DFT results

formula & symmetry & system & method & remark & computed minimum direct energy gap [eV] & measured \\
\hline
WGeSiO6 & P2, no. 3 & - & DFT-PBE & - & 0.945 & - \\
Pb2HfTiO6 & Amm2, no. 38 & - & hybrid DFT (HSE06) & doubtful: the step to a band edge, which was taken from another method's bands, may not hold here & 3.643 & - \\
MgZn3S2Se2 & P3m1, no. 156 & - & HSE06@PBE & - & 2.608 & - \\
C40 WSi2 & - & +2.4% biaxial strain in the (0001) plane & HSEsol & - & 0.916 & - \\
Cs4BiTaF12 & P-3m1 & - & DFT-PBE & - & 2.825 & - \\
CsPbF3 & I4/mcm & - & DFT-PBEsol & - & 2.995 & - \\
SiC & P3m1 & - & GW (G0W0@PBEsol) & - & 3.842 & SiC (3C, F-43m): smallest direct gap = 6.0 eV (298 K) \\
ZrNF & F-43m, no. 216 & - & GW (G0W0@LDA) & - & 5.206 & - \\
Zn2SSe & Cm, no. 8 & - & DFT-PBEsol & - & 1.592 & - \\
GeBi2Sb2Te7 & P3m1, no. 156 & +1.5% shear strain between [1-100] and [0001] & HSE06@PBE & doubtful: the step to a band edge, which was taken from another method's bands, may not hold here & 0.458 & - \\
SrTiO3 & P4mm, no. 99 & - & DFT (LDA) & doubtful: the cell may not be fully relaxed & 2.115 & SrTiO3 (cubic perovskite, Pm-3m): smallest direct gap = 3.75 eV \\
Al2AsP & R3m, no. 160 & +1% biaxial strain in the (11-20) plane & PBE0 & - & 3.582 & - \\
Cd2SeTe & R3m, no. 160 & +3% biaxial strain in the (0001) plane & PBE+D3(BJ) & - & 0.333 & - \\
KLaHfTiO6 & F-43m, no. 216 & - & DFT-PBE & - & 2.319 & - \\
Ca3P2 & P-3m1, no. 164 & +1% uniaxial strain along [11-20] & PBE0 & - & 2.928 & - \\
Al5P3As2 & I-4m2 & - & hybrid DFT (HSE06) & - & 2.354 & - \\
WSSe & - & atomically thin sheet & HSE06@PBE & - & 2.492 & - \\
CdCl2 & R-3m & +3% biaxial strain in the (0001) plane & PW91 & - & 3.248 & unstrained CdCl2 (R-3m): band gap = 6.4 eV (single crystal, near-normal-incidence reflectance) \\
ScTlMo2O8 & P-3m1 & - & GLLB-SC & - & 5.344 & - \\
CsTlF2 & P4/mmm, no. 123 & - & r2SCAN+D3(BJ) & - & 3.741 & - \\
BeCd2HgS4 & Pmm2 & - & HSE06@PBE & - & 1.910 & - \\
MgZnF4 & I41/amd, no. 141 & - & DFT-PBEsol & - & 4.238 & - \\
wurtzite BN & - & - & HSE06@PBE & - & 10.07 & BN (hexagonal (layered), P63/mmc): smallest direct gap = 6.42 eV (film, 300 K, photocurrent excitation spectroscopy) \\
Ba2ZrTiO6 & P4/mmm, no. 123 & - & HSEsol & - & 3.816 & - \\
Ge3Si3N8 & R3, no. 146 & - & PBE+D3(BJ) & - & 2.905 & - \\
YAlO3 & R32, no. 155 & +2.4% uniaxial strain along [1-100] & DFT (r2SCAN) & - & 4.762 & - \\
GeSi9 & Cm, no. 8 & at 1.5 GPa & DFT (r2SCAN) & - & 1.115 & - \\
orthorhombic SiS2 & Ibam, no. 72 & - & GW (G0W0@PBE) & - & 4.872 & - \\
MgCd3Zn4O8 & Pm, no. 6 & - & rSCAN & - & 0.718 & - \\
Mg4TeSSe2 & Pm & - & r2SCAN+rVV10 & - & 2.461 & - \\
InGaAs2 & Cm, no. 8 & +1.6% uniaxial strain along [010] & PBE0 & - & 1.334 & unstrained Ga0.5In0.5As (alloy, F-43m): band gap = 0.75 eV \\
HfTi3O8 & C222, no. 21 & at 8 GPa & DFT-PBEsol & - & 2.204 & - \\